First-principles data

strontium hafnium selenide in P-1, #2
functional: DD-r2SCANH
theoretical energy band gap: 1.39 eV

iron disilicide in Fm-3m, #225, under biaxial strain of +3.6% in the (001) plane
functional: DFT-PBEsol
volume: 13.0 Å^3/atom
experiment: unstrained FeSi2 (P4/mmm): volume = 12.88 Å³/atom (diffraction)

Sn<sub>2</sub>Zn in C2/m, #12
functional: r2SCAN+D3(BJ)-ATM
volume: 23.1 Å^3/atom

TaOBr2I in C2/m
functional: r2SCAN+D3(BJ)
reciprocal of the direction-averaged inverse hole effective mass: 1.374 m₀
ω<sub>max</sub>(Γ) of the simulation cell: 413.4 cm-1

ordered Ga<sub>0.5</sub>Al<sub>0.5</sub>P<sub>0.75</sub>Sb<sub>0.25</sub> in R3m, #160
functional: DFT-HSE06
theoretical energy band gap: 0.86 eV

lithium stannate in Cmmm, #65
functional: PET-OMat-S (machine-learned potential)
lowest Γ-point phonon frequency excluding acoustic modes (imaginary reported as negative): 215.0 cm-1

Fe<sub>3</sub>OPd in Pm-3m, #221
functional: optB86b-vdW+SOC
magnetization M: 1.60 μ_B/atom

CTi<sub>3</sub> in Immm, #71
functional: DFT-PBEsol
remark: without LO-TO splitting
top zone-centre optical mode: 693 cm-1